[PBE+U] Cr4V2O13 (Fmmm): lattice constant a = 3.860 Å, cell parameter along the b axis = 11.95 Å, c-axis lattice parameter = 19.21 Å
[PBE] HfVP (Pnma): net magnetization = 0.00 Bohr magnetons per atom
[HSE06] stishovite (SiO2): calculated energy band gap = 7.10 eV; vs measured: optical gap = 8.75 eV (single crystal, 290 K, optical absorption threshold)
[PBE] rutile TiO2, under an applied pressure of 3 GPa: lattice constant a = 4.619 Å, c-axis lattice parameter = 2.960 Å, mass density = 4.199 g/cm3, mean nearest-neighbor separation = 1.955 Å, d_min(Ti–first shell) = 1.955 Å, maximum distance from Ti to its first-shell neighbors = 1.989 Å; vs measured: TiO2 (P42/mnm) at ambient pressure: a = 4.59, c = 2.96 Å (powder, X-ray diffraction); TiO2 (rutile, P42/mnm) at ambient pressure: density = 4.26 g/cm³ (specific gravity)
[SevenNet-l3i5 (machine-learned potential)] rock salt LaSe (Fm-3m) (remark: without LO-TO splitting): highest Γ-point phonon frequency = 170 cm⁻¹
[HSE06@PBE] trigonal ordered ZnS0.5Se0.5 (P3m1): calculated energy band gap = 2.57 eV
[PBE] tetragonal Cu2InGaSe4 (I-4), (001) biaxial strain, ε = +1%: lattice constant a = 5.831 Å, c-axis lattice parameter = 11.43 Å, mass density = 5.364 g/cm3, mean nearest-neighbor separation = 2.477 Å, d_min(In–first shell) = 2.646 Å, maximum distance from In to its first-shell neighbors = 2.646 Å
[PBE+U] monoclinic KFeHf2F11 (Cm): largest atomic spin magnetic moment = 3.800 Bohr magnetons
[LDA] monoclinic CrBr2 (C2/m), under an applied pressure of 3 GPa (remark: not the ground state; doubtful: it relaxed to a cell whose proportions differ from the given one's by over 8%): net magnetization = 1.33 Bohr magnetons per atom
[AM05] tetragonal SrTiO3 (P4mm): mean electronic dielectric constant ε_∞ = 6.159, n_avg (long-wavelength limit, mean over directions) = 2.482, extraordinary minus ordinary refractive index = -0.061; vs measured: SrTiO3 (cubic, Pm-3m): refractive index = 2.41 (mean index); SrTiO3 (perovskite, Pm-3m): electronic permittivity = 5.2; SrTiO3 (phase not stated): size of the birefringence = 0.001 (single crystal, 99% 18O-substituted, ferroelectric, approximate low-temperature maximum, zero field, rotating analyzer)
[PBEsol] tetragonal SrZrO3 (P4mm): calculated energy band gap = 3.35 eV
[PBE] Ti2NbWCo8 (Pmm2), +2% biaxial strain in the (010) plane: net magnetization = 0.20 Bohr magnetons per atom
[PBE] ThCr2Si2-type LuIr2Si2 (I4/mmm): density of electronic states g(E) within roughly 0.2 eV on either side of the Fermi level = 0.332 states/eV per atom
[MACE-MPA-0 (machine-learned potential)] tetragonal Li2PbNb2O7 (I4/mmm): volume = 12.5 Å³ per atom
[PBEsol] ThTi2O6 (C2/m) (remark: without LO-TO splitting): highest Γ-point phonon frequency = 751 cm⁻¹; vs measured: highest zone-centre phonon = 765 cm⁻¹ (brannerite (monoclinic), ceramic, Raman spectroscopy)
[PBEsol] rhombohedral ZrNbO4 (R-3m), under uniaxial strain of -1.5% in the [11-20] direction: c-axis lattice parameter = 17.40 Å, mass density = 6.576 g/cm3, mean nearest-neighbor separation = 2.146 Å, d_min(Nb–first shell) = 2.139 Å, maximum distance from Nb to its first-shell neighbors = 2.159 Å, average transverse strain = 0.636 %
[r2SCAN] Be2Pb2As3P (R3m): calculated energy band gap = 0.00 eV
[SCAN] hcp Ni: volume = 10.5 Å³ per atom; vs measured: Ni (Fm-3m): volume = 10.94 Å³/atom (diffraction)
[PBE+D3] cubic CsPbF3 (remark: doubtful; without LO-TO splitting): highest Γ-point phonon frequency = 182 cm⁻¹
[MACE-MPA-0 (machine-learned potential)] hexagonal Sb2GaP3 (P-6m2): lowest ω_opt(Γ) (< 0 if imaginary) = 50.97 cm⁻¹
[rigid-ion Morse (force field)] cubic NdFeO3 (Pm-3m), under an applied pressure of 20 GPa (remark: not the ground state): volume = 10.9 Å³ per atom; vs measured: NdFeO3 (Pnma) at ambient pressure: volume = 11.82 Å³/atom (293 K, diffraction)
[r2SCAN] trigonal Al3P2Sb (P3m1): arithmetic mean of the Voigt and Reuss shear moduli = 43.52 GPa, E_VRH = 109.4 GPa, second-order elastic constant C11 = 139.6 GPa, second-order elastic constant C12 = 44.42 GPa, second-order elastic constant C13 = 37.95 GPa
[r2SCAN] trigonal HfTaMoC3 (P-3m1), ordered, space group P-3m1, 33% unlike pairs: density of electronic states g(E) within roughly 0.4 eV on either side of the Fermi level = 0.320 states/eV per atom, E − E(P3m1 ordering) = -8.869 meV atom⁻¹
[PBE+U] monoclinic Co2NbWO8 (C2/m): net magnetization = 0.01 Bohr magnetons per atom
[rev-vdW-DF2] tetragonal Ga2S2Te (I41md): volume = 25.6 Å³ per atom
[PBE] orthorhombic ordered Ga0.2Al0.8As (Imm2), under uniaxial strain of +1% in the [001] direction, other dimensions fixed: strain energy = 0.763 meV atom⁻¹, uniaxial normal stress (compression negative) = 1.023 GPa
[r2SCAN+rVV10] AlBN2 (P-6m2): calculated energy band gap = 2.87 eV
[SevenNet-l3i5 (machine-learned potential)] rhombohedral CdInGaO4 (R3m): volume = 13.3 Å³ per atom
[MACE-MPA-0 (machine-learned potential)] tetragonal MoSiAs (P4/nmm) (remark: without LO-TO splitting): highest Γ-point phonon frequency = 349 cm⁻¹
[PET-MAD-S 1.6 (machine-learned potential)] delta-WN, under uniaxial strain of +2.4% in the [1-100] direction: lowest ω_opt(Γ) (< 0 if imaginary) = 395.3 cm⁻¹
[MEAM (force field)] MnFeNi6 (P4/mmm), +3.6% biaxial strain in the (110) plane, other dimensions held: strain energy = 34.62 meV atom⁻¹, average in-plane stress (σ_xx + σ_yy)/2 (tensile > 0) = 12.46 GPa
[PBEsol] monoclinic MgZnSn2O6 (Pm), under uniaxial strain of +1% in the [010] direction (remark: doubtful): hole effective mass (harmonic mean over directions) = 0.710 m₀